Cd3N2 [P-3m1] by LDA+SOC => D(E) averaged from about 0.2 eV below to about 0.2 eV above EF 0.098 states/eV per atom
Ge2Pt [Fm-3m], at the lattice parameters of PtSn2 by rMS-RPBEl => D(E) averaged from about 0.2 eV below to about 0.2 eV above EF 0.514 states/eV per atom, Fermi velocity averaged over the Fermi surface 7.279 10⁵ m/s
NbPd2 [Immm] by DFT-PBEsol => D(E) averaged from about 0.2 eV below to about 0.2 eV above EF 0.612 states/eV per atom, Fermi velocity averaged over the Fermi surface 5.560 10⁵ m/s, polycrystalline shear modulus in the Voigt-Reuss-Hill approximation 88.53 GPa, VRH Young's modulus 234.5 GPa, Poisson's ratio (Voigt–Reuss–Hill average) 0.325, polycrystalline longitudinal sound velocity 5.538 km/s
SSe2Sn2Te [P3m1] by rVV10 => D(E) averaged from about 0.2 eV below to about 0.2 eV above EF 0.302 states/eV per atom
CSiSn [Imm2], +2.4% (001) biaxial strain by hybrid DFT (HSE06) => D(E) averaged from about 0.2 eV below to about 0.2 eV above EF 0.090 states/eV per atom, ΔE vs. the undeformed cell 10.36 meV/atom, average in-plane stress (tensile positive) 3.947 GPa
MnFePtGa [F-43m] by TM => D(E) averaged from about 0.2 eV below to about 0.2 eV above EF 0.662 states/eV per atom, Fermi velocity averaged over the Fermi surface 1.986 10⁵ m/s, spin polarization near EF 66.58 %, largest local spin magnetic moment μ_spin 3.012 μ_B
N3WZr2 [P-3m1] by LAK => D(E) averaged from about 0.2 eV below to about 0.2 eV above EF 0.448 states/eV per atom
RhSi2V5 [P-4m2] by DFT (r2SCAN) => D(E) averaged from about 0.2 eV below to about 0.2 eV above EF 0.660 states/eV per atom
Co2B [I4/mcm] by MS1 => D(E) averaged from about 0.2 eV below to about 0.2 eV above EF 0.365 states/eV per atom, spin polarization near EF -12.30 %, largest local spin magnetic moment μ_spin 1.349 μ_B; vs measured: ordered moment 0.764 μB (for Co, saturation magnetization)
Pd2PtV [P4/mmm], -0.8% (100) biaxial strain by HISS => D(E) averaged from about 0.2 eV below to about 0.2 eV above EF 0.387 states/eV per atom, spin polarization near EF 11.70 %, largest local spin magnetic moment μ_spin 1.911 μ_B, ΔE vs. the undeformed cell 1.545 meV/atom, average in-plane stress (tensile positive) -2.104 GPa
PtNi2Pb [I-4m2] by r2SCAN+rVV10 => D(E) averaged from about 0.2 eV below to about 0.2 eV above EF 0.777 states/eV per atom, Fermi velocity averaged over the Fermi surface 3.699 10⁵ m/s
BaAg2NbS4 [I222] by DFT (r2SCAN) => D(E) averaged from about 0.2 eV below to about 0.2 eV above EF 0.670 states/eV per atom
Ni2Si2Yb [I4/mmm], +0.75% (100) biaxial strain by DFT-PBEsol => D(E) averaged from about 0.2 eV below to about 0.2 eV above EF 1.388 states/eV per atom, ΔE vs. the undeformed cell 1.116 meV/atom, average in-plane stress (tensile positive) 1.688 GPa
Au4GeMg2Zr [P4/mmm], at the lattice parameters of Mg2ZrRh4Ge by hybrid DFT (HSE06) => D(E) averaged from about 0.2 eV below to about 0.2 eV above EF 0.327 states/eV per atom
Fe4Ir [I4/m], +3% uniaxial strain parallel to [110] by optB86b-vdW => D(E) averaged from about 0.2 eV below to about 0.2 eV above EF 0.892 states/eV per atom, spin polarization near EF 10.64 %, largest local spin magnetic moment μ_spin 2.574 μ_B
Cu2RuTa [I4/mmm] by vdW-DF => D(E) averaged from about 0.2 eV below to about 0.2 eV above EF 0.416 states/eV per atom, Fermi velocity averaged over the Fermi surface 4.327 10⁵ m/s
NiSi2Y2Zn [Pmm2], under an applied pressure of 5 GPa by DFT-PBEsol (remark: doubtful: it relaxed to a cell whose proportions differ from the given one's by over 8%) => D(E) averaged from about 0.2 eV below to about 0.2 eV above EF 0.547 states/eV per atom
SiZn [R-3m] by DFT-PBEsol => D(E) averaged from about 0.2 eV below to about 0.2 eV above EF 0.360 states/eV per atom, orientationally averaged unscreened plasma frequency 11.95 eV, bare in-plane plasma frequency ωp,ab 12.15 eV, ħω_p,c 11.54 eV, product of resistivity and electron mean free path, averaged over directions 5.251 10⁻¹⁶ Ω m², basal-plane ρλ 5.059 10⁻¹⁶ Ω m²
NiP2Y [I-4m2] by DFT (r2SCAN) => D(E) averaged from about 0.2 eV below to about 0.2 eV above EF 0.307 states/eV per atom, Fermi velocity averaged over the Fermi surface 6.245 10⁵ m/s
Cu5In [R32] by DFT-PBEsol => D(E) averaged from about 0.2 eV below to about 0.2 eV above EF 0.296 states/eV per atom, orientationally averaged unscreened plasma frequency 7.888 eV, bare in-plane plasma frequency ωp,ab 7.547 eV, ħω_p,c 8.530 eV, product of resistivity and electron mean free path, averaged over directions 8.546 10⁻¹⁶ Ω m², basal-plane ρλ 9.229 10⁻¹⁶ Ω m²
C3Nb2Ti2 [R3m], at the lattice parameters of Nb2V2C3 by DFT-PBEsol => D(E) averaged from about 0.2 eV below to about 0.2 eV above EF 0.449 states/eV per atom
ordered Mg0.25Cd0.25Zn0.5 [I4/mmm] by hybrid DFT (HSE06) => D(E) averaged from about 0.2 eV below to about 0.2 eV above EF 0.268 states/eV per atom
AgCuN2 [C2/m] by SOGGA => D(E) averaged from about 0.2 eV below to about 0.2 eV above EF 0.517 states/eV per atom, Fermi velocity averaged over the Fermi surface 3.491 10⁵ m/s, orientationally averaged unscreened plasma frequency 4.378 eV, product of resistivity and electron mean free path, averaged over directions 11.18 10⁻¹⁶ Ω m²
AgBiCu [P6_3mc], at the lattice parameters of CuInBi by DFT (r2SCAN) => D(E) averaged from about 0.2 eV below to about 0.2 eV above EF 0.406 states/eV per atom